First-principles data

compound; space group; case; functional; remark; result; experimental value
BiGaPt2Zr2; I-42d; -; PBEsol; doubtful; low-frequency dielectric constant 23; -
CdSnCl6; P312; -; r2SCAN; -; "elastic constant C13 25.32 GPa; elastic constant C33 64.81 GPa; elastic constant C44 15.23 GPa; Poisson's ratio (Hill) 0.310; speed of sound (longitudinal, polycrystalline) 3.894 km/s; vt (polycrystal) 2.045 km/s"; -
Fe6Si; R-3m; at 2.5 GPa; PBEsol; -; relative change in volume ΔV/V0 -1.077 %; -
Pt7Cu5; P3m1; -; PET-OMat-S (machine-learned potential); -; enthalpy of formation -0.1 eV/atom; -
BaGe2As2; P42mc; strained +4.5% in shear between [001] and [100]; r2SCAN; -; "strain energy 5.363 meV per atom; shear stress 1.411 GPa"; -
Hf2Sn3Te10; P-3m1; -2% biaxial strain in the (0001) plane; HSE06+D3(BJ); -; computed band-gap energy 0.0 eV; -
GaAl2Mg; I-4m2; lattice fixed to that of MgIn2Ga; SCAN; -; "average DOS within approximately ±0.2 eV of the Fermi level 0.416 states/eV per atom; mean Fermi velocity ⟨vF⟩ 12.10 10⁵ m/s"; -
MnRbAs; P4/nmm; -; rev-vdW-DF2; doubtful: this method may have relaxed the cell to another structure than the given one; "lattice parameter along the a axis 4.101 Å; c-axis lattice parameter 10.93 Å; ρ 3.891 g/cm³; average nearest-neighbor distance 2.796 Å"; a = 4.426 Å (288.3 K, neutron powder diffraction)